Simulation summary

formula; space group; system; method; result; observed
Pb3O2Br2; Pnma; -; DFT-r2SCAN; ion-clamped dielectric constant (r²SCAN) 4.95; -
Hg8Cd3RuTe12; P1, #1; -; r2SCAN+rVV10; magnetic moment 0.00 μ_B/atom; -
Tb2NiAl4Si2; I4/mmm; -; DFT-r2SCAN; volume 17.9 Å³ per atom; -
In4GeSe4; Pa-3; -; DFT-HSE06; "calculated lowest direct bandgap 1.47 eV; calculated band gap including spin-orbit coupling 1.34 eV; theoretical density 5.48 g cm⁻³; formation energy ΔE_cp relative to the most competing phases 21 meV/atom"; -
LaAgO2; R-3m; -; r2SCANh; calculated band gap 4.05 eV; -
ScCuGe; P-62m, #189; -; r2SCAN+rVV10; ΔE_f -0.72 eV atom⁻¹; -
AgZn3InS5; C2221; -; a fit to the RPA's screening (on r2SCAN's bands); range-separation parameter μ 1.26 Å⁻¹; -
Mg5AgGa2; Pbam, #55; -; DFT-r2SCAN; compression modulus 52 GPa; -
BaAl2Si2(10-11) surface; P-3m1, #164; -; DFT-r2SCAN; γ_surf 0.53 J/m²; -
CuSi23O48; P1, #1; -; DFT-r2SCAN; "theoretical density 1.45 g cm⁻³; formation energy ΔE_cp relative to the most competing phases 72 meV/atom; E_coh 6.28 eV atom⁻¹"; -
chalcopyrite cadmium silicon arsenide; I-42d, #122; -; DFT-HSE06; "calculated lowest direct bandgap 1.52 eV; calculated band gap including spin-orbit coupling 1.47 eV"; band gap 1.55 eV (chalcopyrite, at Γ), band gap 1.55 eV (chalcopyrite, 298 K, direct)
Ba2CaSeO6; Fm-3m; -; DFT-r2SCAN; volume 13.8 Å³ per atom; -
Ti3Si; P63/mmc, #194; -; DFT-r2SCAN; magnetic moment 0.00 μ_B/atom; -
Zn5Se4S; I-4, #82; -; DFT-HSE06; "calculated lowest direct bandgap 2.64 eV; calculated band gap including spin-orbit coupling 2.52 eV"; ZnS0.2Se0.8 (P63mc): band gap 2.84 eV (nanostructure, UV-vis absorption edge)
YAsO3; Pnma, #62; neutral oxygen-site vacancy, O-rich conditions; DFT-HSE06; formation enthalpy 4.15 eV; -
YAl2N3; Cmc21, #36; silver interstitial; the study of a defect (r2SCAN, against HSE06's band edges); "E_f(defect) at E_F = (E_V + E_C)/2 for the most favorable chemical potentials 4.84 eV; ΔE_f of the interstitial (E_F at mid-gap, μ of the pure element) 4.84 eV"; -
PbZn15Ge16O48; R3, #146; -; r2SCANh; calculated band gap 2.44 eV; -
Lu15YO16Se8; Cm, #8; -; r2SCANh; calculated band gap 3.10 eV; -
Ba8LaZr7O24; Pm-3m, #221; -; r2SCAN0; volume 15.2 Å³ per atom; -
Ruddlesden-Popper Sr2ZrO4(001) surface; -; -; r2SCAN+rVV10; γ_surf 1.06 J/m²; -
Ti6PtZn(100) surface; Pm-3, #200; -; DFT-r2SCAN; r2SCAN-calculated energy of nondissociative adsorption of N2 -2.85 eV; -
TmGaTe2; R-3m, #166; -; r2SCAN+rVV10; "shear modulus μ 27 GPa; Young's modulus E 65 GPa"; -
spinel CdSc2Se4; -; -; derived from HSE06, and from the study of doping limits (r2SCAN+rVV10, against HSE06's band edges); width of the Fermi-level window between the doping limits 2.08 eV; -
β-GaO(OH); Pmn21; (100) surface; band alignment in G0W0 (on r2SCAN's bands); "G₀W₀ ionisation potential (IP) 8.93 eV; EA (G0W0) 2.81 eV"; -